compound	symmetry	case	functional	remark	result	observed
LaAlTeSe	Pm	-2.25% uniaxial strain along [010]	DFT-HSE06	-	unit cell dimension a 4.413 Å; cell parameter along the b axis 12.61 Å; cell parameter along the c axis 6.157 Å; crystallographic density D_x 5.765 g/cc; average nearest-neighbor distance 2.720 Å; shortest bond length from Se to its first coordination sphere 2.473 Å	-
Ti7Mo6	R-3m	-0.75% biaxial strain in the (0001) plane	DFT-r2SCAN	-	unit cell dimension a 5.108 Å; cell parameter along the c axis 28.63 Å; crystallographic density D_x 7.014 g/cc; average nearest-neighbor distance 2.656 Å; shortest bond length from Ti to its first coordination sphere 2.405 Å; maximum first-shell bond length around titanium 3.196 Å	-
Ti3Te4	#148	-	DFT-r2SCAN	-	unit cell dimension a 10.77 Å; cell parameter along the c axis 12.03 Å; crystallographic density D_x 5.391 g/cc; average nearest-neighbor distance 2.712 Å; shortest bond length from Te to its first coordination sphere 2.707 Å; maximum first-shell bond length around tellurium 2.888 Å	-
C16H11ClO	#1	biaxial ε_∥ = -0.5%, (001) plane	r2SCAN+D3(BJ)	-	unit cell dimension a 3.802 Å; cell parameter along the b axis 6.400 Å; cell parameter along the c axis 12.14 Å; crystallographic density D_x 1.480 g/cc; average nearest-neighbor distance 1.168 Å; shortest bond length from Cl to its first coordination sphere 1.735 Å	C16H11ClO (P1): a = 3.865, b = 6.523, c = 12.17 Å (single crystal, 100 K, single-crystal X-ray diffraction, on the paper's own axes)
CoZrSi	#62	-	DFT-r2SCAN	-	unit cell dimension a 6.454 Å; cell parameter along the b axis 3.845 Å; cell parameter along the c axis 7.074 Å; crystallographic density D_x 6.744 g/cc; average nearest-neighbor distance 2.454 Å; shortest bond length from Co to its first coordination sphere 2.324 Å	-
Mo2VS4	#12	-	DFT-r2SCAN	-	unit cell dimension a 12.94 Å; cell parameter along the b axis 3.260 Å; cell parameter along the c axis 5.989 Å; crystallographic density D_x 5.341 g/cc; average nearest-neighbor distance 2.407 Å; conventional unit cell angle β 114.0 degrees	-
RhFeBaO6	#149	pressurized to 3 GPa	DFT-PBEsol	doubtful	unit cell dimension a 5.049 Å; cell parameter along the c axis 5.427 Å; crystallographic density D_x 5.434 g/cc; average nearest-neighbor distance 1.920 Å; shortest bond length from O to its first coordination sphere 1.823 Å; maximum first-shell bond length around oxygen 1.921 Å	-
HfZrO2Se2	Pmm2	at 5 GPa	DFT-PBEsol	-	unit cell dimension a 3.881 Å; cell parameter along the b axis 3.889 Å; cell parameter along the c axis 7.420 Å; crystallographic density D_x 6.816 g/cc; average nearest-neighbor distance 2.192 Å; shortest bond length from Se to its first coordination sphere 2.640 Å	-
Zr2Si	#62	-	DFT-r2SCAN	-	unit cell dimension a 7.107 Å; cell parameter along the b axis 3.887 Å; cell parameter along the c axis 8.619 Å; crystallographic density D_x 5.874 g/cc; average nearest-neighbor distance 2.754 Å; shortest bond length from Zr to its first coordination sphere 2.718 Å	Zr2Si (I4/mcm): density = 5.99 g/cm³
C4H8N2O3	#4	pressurized to 2 GPa	HSE06+D3	-	unit cell dimension a 4.956 Å; cell parameter along the b axis 6.400 Å; cell parameter along the c axis 7.907 Å; crystallographic density D_x 1.753 g/cc; average nearest-neighbor distance 1.111 Å; shortest bond length from O to its first coordination sphere 1.244 Å	C4H8N2O3 (P21): a = 5.062, b = 6.7, c = 8.054 Å (single crystal, 90 K, single-crystal X-ray diffraction, on the paper's own axes)
TiSc2Mg2	#139	-	DFT-r2SCAN	-	unit cell dimension a 3.199 Å; cell parameter along the c axis 21.57 Å; crystallographic density D_x 2.805 g/cc; average nearest-neighbor distance 3.056 Å; shortest bond length from Ti to its first coordination sphere 3.026 Å; maximum first-shell bond length around titanium 3.199 Å	-
Sr2LaTaO6	C2/m	-	DFT-HSE06	-	unit cell dimension a 10.20 Å; cell parameter along the b axis 5.976 Å; cell parameter along the c axis 6.001 Å; crystallographic density D_x 6.480 g/cc; average nearest-neighbor distance 2.138 Å; conventional unit cell angle β 124.1 degrees	-
Al3Se2S	#156	pressurized to 3 GPa	r2SCAN+D3(BJ)	-	unit cell dimension a 3.624 Å; cell parameter along the c axis 23.22 Å; crystallographic density D_x 3.408 g/cc; average nearest-neighbor distance 2.372 Å; average distance from the Al site to its 4 nearest neighbors 2.415 Å	-
Ga2MgTe4	#42	-	DFT-r2SCAN	-	unit cell dimension a 8.469 Å; cell parameter along the b axis 8.476 Å; cell parameter along the c axis 12.61 Å; crystallographic density D_x 4.947 g/cc; average nearest-neighbor distance 2.674 Å	-
La8As4Sb3P	I4/mmm	+1.5% uniaxial strain along [001]	DFT-r2SCAN	-	unit cell dimension a 8.923 Å; cell parameter along the c axis 12.84 Å; crystallographic density D_x 5.871 g/cc; average nearest-neighbor distance 3.130 Å; shortest bond length from P to its first coordination sphere 3.065 Å; maximum first-shell bond length around phosphorus 3.137 Å	-
NiTa8C4S8	#166	biaxial ε_∥ = -0.5%, (0001) plane	DFT-PBEsol	-	unit cell dimension a 6.491 Å; cell parameter along the c axis 25.19 Å; crystallographic density D_x 9.814 g/cc; average nearest-neighbor distance 2.278 Å; shortest bond length from S to its first coordination sphere 2.345 Å; maximum first-shell bond length around sulfur 2.515 Å	-
C6H6N4O2	P-1	-1% biaxial strain in the (100) plane	r2SCAN+D3(BJ)	-	unit cell dimension a 5.032 Å; cell parameter along the b axis 6.955 Å; cell parameter along the c axis 9.821 Å; crystallographic density D_x 1.728 g/cc; average nearest-neighbor distance 1.151 Å; shortest bond length from N to its first coordination sphere 1.013 Å	C6H6N4O2 (P-1): a = 5.025, b = 7.098, c = 10.12 Å (single crystal, 153 K, single-crystal diffraction, on the paper's own axes)
CuUKS3	#63	-	DFT-PBEsol	-	unit cell dimension a 3.880 Å; cell parameter along the b axis 13.88 Å; cell parameter along the c axis 10.11 Å; crystallographic density D_x 5.331 g/cc; average nearest-neighbor distance 2.504 Å; shortest bond length from Cu to its first coordination sphere 2.278 Å	a = 3.971 Å (single crystal, 293 K, single-crystal X-ray diffraction, on the paper's own axes)
RuAg2Cu3	P3m1	+1.2% biaxial strain in the (0001) plane	DFT-PBEsol	-	unit cell dimension a 2.711 Å; cell parameter along the c axis 13.04 Å; crystallographic density D_x 10.16 g/cc; average nearest-neighbor distance 2.598 Å; shortest bond length from Ag to its first coordination sphere 2.706 Å; maximum first-shell bond length around silver 2.846 Å	-
Li5PS4Cl2	#38	-1.5% strain applied along the [010] axis	DFT-PBEsol	-	unit cell dimension a 7.157 Å; cell parameter along the b axis 10.11 Å; cell parameter along the c axis 5.949 Å; crystallographic density D_x 2.043 g/cc; average nearest-neighbor distance 2.217 Å; shortest bond length from P to its first coordination sphere 2.055 Å	-
Pb2SrTe2Se	#71	-	DFT-r2SCAN	-	unit cell dimension a 4.583 Å; cell parameter along the b axis 6.462 Å; cell parameter along the c axis 13.75 Å; crystallographic density D_x 6.819 g/cc; average nearest-neighbor distance 3.189 Å	-
Ni4NdSi	#65	-	DFT-PBEsol	-	unit cell dimension a 5.047 Å; cell parameter along the b axis 8.120 Å; cell parameter along the c axis 3.927 Å; crystallographic density D_x 8.401 g/cc; average nearest-neighbor distance 2.434 Å	a = 5.135, b = 8.301, c = 3.971 Å (polycrystal, 298 K, powder X-ray diffraction, on the paper's own axes)
ordered Mo0.5W0.5N	#187	pressurized to 20 GPa	DFT-r2SCAN	-	unit cell dimension a 2.810 Å; cell parameter along the c axis 17.05 Å; crystallographic density D_x 13.15 g/cc; average nearest-neighbor distance 2.146 Å; shortest bond length from Mo to its first coordination sphere 2.146 Å; maximum first-shell bond length around molybdenum 2.183 Å	-
BiTiZr2	#63	-0.75% strain applied along the [001] axis	DFT-PBEsol	-	unit cell dimension a 3.930 Å; cell parameter along the b axis 20.11 Å; cell parameter along the c axis 4.397 Å; crystallographic density D_x 8.393 g/cc; average nearest-neighbor distance 2.891 Å; shortest bond length from Zr to its first coordination sphere 2.961 Å	-
Sn2AgCuPd4	#129	pressurized to 8 GPa	DFT-r2SCAN	-	unit cell dimension a 4.381 Å; cell parameter along the c axis 12.82 Å; crystallographic density D_x 11.27 g/cc; average nearest-neighbor distance 2.697 Å; shortest bond length from Pd to its first coordination sphere 2.661 Å; maximum first-shell bond length around palladium 3.347 Å	-
ordered Ta1.5Nb0.5Mo	#139	biaxial ε_∥ = +1%, (001) plane	DFT-r2SCAN	-	unit cell dimension a 4.634 Å; cell parameter along the c axis 19.31 Å; crystallographic density D_x 13.26 g/cc; average nearest-neighbor distance 2.810 Å; shortest bond length from Nb to its first coordination sphere 2.827 Å; maximum first-shell bond length around niobium 2.834 Å	-
PbRb2Te2	#72	-	DFT-HSE06	-	unit cell dimension a 8.481 Å; cell parameter along the b axis 14.71 Å; cell parameter along the c axis 7.663 Å; crystallographic density D_x 4.401 g/cc; average nearest-neighbor distance 3.356 Å	-
PtNO2F6	#65	-1.6% strain applied along the [010] axis	r2SCAN+D3(BJ)	-	unit cell dimension a 6.564 Å; cell parameter along the b axis 6.767 Å; cell parameter along the c axis 5.584 Å; crystallographic density D_x 4.754 g/cc; average nearest-neighbor distance 1.671 Å; shortest bond length from F to its first coordination sphere 1.892 Å	-
In6AlP5Sb2	R3m	-1.2% biaxial strain in the (0001) plane	DFT-r2SCAN	-	unit cell dimension a 4.203 Å; cell parameter along the c axis 74.11 Å; crystallographic density D_x 4.897 g/cc; average nearest-neighbor distance 2.566 Å; shortest bond length from Sb to its first coordination sphere 2.653 Å; maximum first-shell bond length around antimony 2.819 Å	-
Cu2NiCo2	#12	-2% strain applied along the [010] axis	DFT-PBEsol	-	unit cell dimension a 8.252 Å; cell parameter along the b axis 2.417 Å; cell parameter along the c axis 6.101 Å; crystallographic density D_x 9.441 g/cc; average nearest-neighbor distance 2.395 Å; shortest bond length from Co to its first coordination sphere 2.361 Å	-
Pb3Ag7	#12	pressurized to 5 GPa	DFT-r2SCAN	-	unit cell dimension a 15.53 Å; cell parameter along the b axis 4.234 Å; cell parameter along the c axis 6.110 Å; crystallographic density D_x 11.67 g/cc; average nearest-neighbor distance 2.947 Å; shortest bond length from Ag to its first coordination sphere 2.939 Å	-
MoNb10	#12	-	DFT-r2SCAN	-	unit cell dimension a 13.50 Å; cell parameter along the b axis 4.686 Å; cell parameter along the c axis 7.097 Å; crystallographic density D_x 8.715 g/cc; average nearest-neighbor distance 2.787 Å; conventional unit cell angle β 119.5 degrees	-